{"compound": "HfWS4", "space_group": "P21", "system": "(100) surface, 11.3 Å film", "method": "hybrid DFT (HSE06)", "remark": "doubtful: the gap is so narrow that the bands may be crossed or inverted", "theoretical E_gap [eV]": 0.06}
{"compound": "Fe10Si", "system": "(100) film, about 10 Å thick", "method": "optB88-vdW", "theoretical E_gap [eV]": 0.00}
{"compound": "ordered Ga0.4Al0.6As0.2Sb0.8(010)", "space_group": "Cm", "system": "t_film = 8.6 Å", "method": "r2SCAN+D3(BJ)-ATM", "theoretical E_gap [eV]": 1.05}
{"compound": "ordered Sn0.4Ge0.6Se0.2Te0.8(11-20)", "space_group": "R3m", "system": "t_film = 8.7 Å", "method": "HISS", "theoretical E_gap [eV]": 1.29}
{"compound": "In3PAs2(100)", "space_group": "Imm2", "system": "t_film = 8.5 Å", "method": "vdW-DF-C09", "theoretical E_gap [eV]": 1.05, "experiment": "bulk In3PAs2 (alloy, F-43m): band gap 0.7 eV (0 K, transmission edge and photoluminescence)"}
{"compound": "MgGa12(001)", "space_group": "Im-3", "system": "t_film = 7.7 Å", "method": "hybrid DFT (HSE06)", "theoretical E_gap [eV]": 0.00}
{"compound": "SrPb2V2O8", "space_group": "R-3m", "method": "LAK", "theoretical E_gap [eV]": 3.83}
{"compound": "Ir3RhAl12", "space_group": "Imm2", "method": "SOGGA11", "theoretical E_gap [eV]": 0.00}
{"compound": "LaScCu4(10-10)", "space_group": "P6/mmm", "system": "t_film = 11.0 Å", "method": "hybrid DFT (HSE06)", "theoretical E_gap [eV]": 0.00}
{"compound": "LaAuSi", "space_group": "P-6m2", "method": "r2SCAN+D3(BJ)", "theoretical E_gap [eV]": 0.00}
{"compound": "SrAg2Zn", "space_group": "R-3m", "system": "(11-20) surface, 4.5 Å film", "method": "DFT (r2SCAN)", "theoretical E_gap [eV]": 0.00}
{"compound": "BaBi3(311)", "space_group": "Pm-3m", "system": "t_film = 7.6 Å", "method": "DFT-PBEsol", "theoretical E_gap [eV]": 0.00}
{"compound": "Ni2AuIn(10-10)", "space_group": "P6mm", "system": "t_film = 5.8 Å", "method": "hybrid DFT (HSE06)", "theoretical E_gap [eV]": 0.00}
{"compound": "Au3SnBi3", "system": "(10-11) surface slab, ~14 Å thick, indexed on the ordered crystal's axes, outermost Bi replaced by Sb", "method": "hybrid DFT (HSE06)", "theoretical E_gap [eV]": 0.00}
{"compound": "YbCoNiSi2", "space_group": "F222", "method": "DFT (r2SCAN)", "remark": "4f levels left out", "theoretical E_gap [eV]": 0.00}
{"compound": "K2TlBr3", "space_group": "Immm", "method": "hybrid DFT (HSE06)", "theoretical E_gap [eV]": 4.55}
{"compound": "V3SiC(110)", "space_group": "Cmcm", "system": "t_film = 8.6 Å", "method": "HISS", "theoretical E_gap [eV]": 0.00}
{"compound": "WNi3Zn2", "space_group": "P4/mmm", "system": "(110) surface, 3.8 Å film", "method": "DFT-PBEsol", "theoretical E_gap [eV]": 0.00}
{"compound": "MnFe", "space_group": "P-3m1", "method": "hybrid DFT (HSE06)", "theoretical E_gap [eV]": 0.00}
{"compound": "Mg4IrPtSi2(11-20)", "space_group": "P-6m2", "system": "t_film = 6.3 Å", "method": "DFT (r2SCAN)", "theoretical E_gap [eV]": 0.00}
{"compound": "RuCo4Ni(010)", "space_group": "Amm2", "system": "t_film = 6.3 Å", "method": "hybrid DFT (HSE06)", "theoretical E_gap [eV]": 0.00}
{"compound": "PdCoGe", "space_group": "P4/nmm", "method": "DFT (r2SCAN)", "theoretical E_gap [eV]": 0.00}
{"compound": "Cs2MnF2Cl4", "space_group": "I4/mmm", "system": "(100) surface, 13.8 Å film", "method": "HISS", "theoretical E_gap [eV]": 2.35}
{"compound": "CrRh2(110)", "space_group": "I4/mmm", "system": "t_film = 9.4 Å", "method": "DFT (r2SCAN)", "theoretical E_gap [eV]": 0.00}
{"compound": "MgHfBi(100)", "space_group": "P4/nmm", "system": "t_film = 6.5 Å", "method": "vdW-DF3-opt1", "theoretical E_gap [eV]": 0.00}
{"compound": "AgTeSe4(010)", "space_group": "P2/c", "system": "t_film = 7.9 Å", "method": "hybrid DFT (HSE06)", "theoretical E_gap [eV]": 0.00}
{"compound": "ordered AlAs0.5Sb0.5(110)", "space_group": "Amm2", "system": "t_film = 7.7 Å", "method": "hybrid DFT (HSE06)", "theoretical E_gap [eV]": 0.00}
{"compound": "TaWReS6", "space_group": "Cm", "system": "2D slab, 1-layer-thick film", "method": "HSE06+D3(BJ)", "theoretical E_gap [eV]": 1.87}
{"compound": "Pt3Cu4(100)", "space_group": "C2/m", "system": "t_film = 15.6 Å", "method": "hybrid DFT (HSE06)", "theoretical E_gap [eV]": 0.00}
{"compound": "HfVS2Se2", "space_group": "C2/m", "system": "2D slab, layer count 2", "method": "rVV10", "theoretical E_gap [eV]": 0.00}
{"compound": "GaBiO4(100)", "space_group": "Cmmm", "system": "t_film = 9.9 Å", "method": "HSE12", "theoretical E_gap [eV]": 0.30}
{"compound": "BaSrPdAl(11-20)", "space_group": "R3m", "system": "t_film = 11.0 Å", "method": "HSE03", "theoretical E_gap [eV]": 0.00}